DFT results

DFT (r2SCAN) gives AlLaSe3 (I-4m2) (remark: doubtful: it includes the strain energy of another functional's geometry) an enthalpy of formation of -1.5 eV per atom. DFT (r2SCAN) predicts that Sn2CGe (R3m) (+2% uniaxial deformation along [1-100], cell otherwise fixed) has a density of states within about 0.2 eV of the Fermi energy of 0.156 states/eV per atom and a Fermi-surface average of v_F of 4.330 10⁵ m/s. DFT-PBE predicts that magnesite (MgCO3) (+2.4% [11-20] uniaxial strain) has a lowest optical-branch frequency at the BZ center (negative for an imaginary mode) of 196.5 1/cm, an average high-frequency dielectric constant of 2.741 and a n_avg (long-wavelength limit, mean over directions) of 1.655. In the lab, unstrained MgCO3 (calcite type, R-3c) shows a refractive index of 1.634 (geometric mean of ordinary (twice) and extraordinary indices). PBE+rVV10L gives PdPt3SiGe3 (Pm) (+1.6% biaxial strain in the (010) plane) a density of states within about 0.2 eV of the Fermi energy of 0.259 states/eV per atom. DFT (LDA) gives ZnTiRh2 (Fm-3m) (remark: doubtful) a density of states within about 0.2 eV of the Fermi energy of 0.145 states/eV per atom. PET-MAD-S 1.6 (machine-learned potential) gives Pb4S2SeTe (P2/m) a mean atomic volume of 29 A^3/atom. PBE+D3(BJ) predicts that TiReS2Se2 (P-6m2) (at 6 GPa) has an electron spin polarization in an energy window around E_F of 17.87 % and a largest local spin magnetic moment μ_spin of 0.182 μ_B. RPBE gives GeTe (F-43m) a relative energy vs. the R3m polymorph of 180.7 meV atom⁻¹. DFT (LDA) gives SnSiC2 (P6_3mc) (-0.75% [11-20] uniaxial strain) an average electron effective mass of 0.36 mₑ. DFT-PBEsol predicts that zinc-blende ZnS (F-43m) ((110) plane strained biaxially by +1.5%, remaining dimensions unchanged) has a lowest optical-branch frequency at the BZ center (negative for an imaginary mode) of 263.0 1/cm, an average high-frequency dielectric constant of 6.085 and a n_avg (long-wavelength limit, mean over directions) of 2.467. When unstrained ZnS (F-43m) is measured, the electronic permittivity is 5.13. When unstrained ZnS (β, F-43m) is measured, the refractive index is 2.36 (single crystal, at 600 nm). MACE-MPA-0 (machine-learned potential) gives Fe3TiB4 (Pm) a lowest optical-branch frequency at the BZ center (negative for an imaginary mode) of 142.3 1/cm. DFT (LDA) predicts that γ-MoC (P-6m2) has a density of states within about 0.2 eV of the Fermi energy of 0.208 states/eV per atom and a Fermi-surface average of v_F of 5.755 10⁵ m/s. r2SCAN+D3(BJ)-ATM gives Sc4InN5 (C2/m) a mean atomic volume of 12 A^3/atom. DFT-PBE predicts that SiSn (Pmma) (under biaxial strain of -1.5% in the (001) plane) has an elastic strain energy of 3.778 meV atom⁻¹ and an average in-plane stress (tensile positive) of -1.434 GPa. DFT (r2SCAN) predicts that ZrSe2 (I4_1/amd) has an enthalpy of formation of -1.4 eV per atom. DFT-PBE predicts that cubic perovskite LaScO3 (Pm-3m) has a mean atomic volume of 14 A^3/atom. In the lab, LaScO3 (Pnma) shows a volume of 13.31 Å³/atom (diffraction). MACE-MPA-0+D3(BJ) (machine-learned potential) predicts that P-AuBr (remark: without LO-TO splitting) has a highest optical phonon frequency at Γ of 243 1/cm. r2SCAN+rVV10 gives ReWSe4 (P-6m2) (P = 6 GPa) a density of states within about 0.2 eV of the Fermi energy of 0.534 states/eV per atom. DFT (LDA) gives a 2D form of GaCrBr6 a theoretical E_gap of 1.5 eV. DFT-PBEsol gives Ag3AsSe3 (R3c) (P = 3 GPa) a mean atomic volume of 21 A^3/atom. In experiments on Ag3AsSe3 (R3c) at ambient pressure, the volume is 23.06 Å³/atom (diffraction). DFT-PBE gives Zr4HfC2N3 (Cm) (under biaxial strain of -1.6% in the (001) plane) a density of states within about 0.2 eV of the Fermi energy of 0.246 states/eV per atom, an elastic strain energy of 10.99 meV atom⁻¹ and an average in-plane stress (tensile positive) of -9.107 GPa. HSE06@PBE predicts that AlBN2 (P3m1) (under biaxial strain of +3% in the (0001) plane) has a theoretical minimum vertical band gap of 5.561 eV. DFT-PBE gives Ta2ZrC3 (C2/c) a crystal density of 11.55 g/cm3, a ⟨d_NN⟩ of 2.247 angstrom, a lattice parameter a of 5.569 angstrom, a length of lattice vector b of 9.636 angstrom, a cell parameter along the c axis of 5.561 angstrom and a conventional unit cell angle β of 109.5 deg. DFT-PBEsol gives TlZr2C MAX phase a mean atomic volume of 18 A^3/atom.